crystal  space group  case  functional  remark  result  measured
MoGeSi  I4mm  +2% (001) biaxial strain  GGA-PBEsol  -  average volume per atom 15 Å³/atom  -
BaCaTi₂O₆  P4mm  -  rigid-ion Morse (force field)  doubtful: it relaxed to a cell whose proportions differ from the given one's by over 8%  K0 168 GPa  -
Ga₂PAs  P3m1  -3% (101̄0) biaxial strain  PBE+D3  without LO-TO splitting  maximum zone-center phonon frequency (no LO-TO splitting) 377 cm^-1  -
Nb₃W₂Mo₂  Fmm2  -  r²SCAN  -  average volume per atom 17 Å³/atom  -
GeSb2Se4  -  sheet  revPBE  doubtful  EA 5.6 eV  -
In3GaO6  R3  -  RPBE  -  calculated bandgap energy 1.2 eV  -
SnGePb₃  Cm  -  r2SCAN+SOC  doubtful: it includes the strain energy of another functional's geometry  E_f 0.2 eV atom⁻¹  -
rock-salt ZrN  Fm-3m  -  GGA-PBE  -  density of states within about 0.2 eV of the Fermi energy 0.333 states/eV per atom; ⟨vF⟩ 10.26 10⁵ m/s; G_VRH 152.5 GPa; E_VRH 381.0 GPa; elastic tensor component C11 537.6 GPa; elastic tensor component C12 111.5 GPa  shear modulus = 153 GPa (rock salt, average shear modulus), Young's modulus = 510 GPa (fcc), C11 = 471 GPa (295 K, neutron scattering), C12 = 88 GPa (rock salt)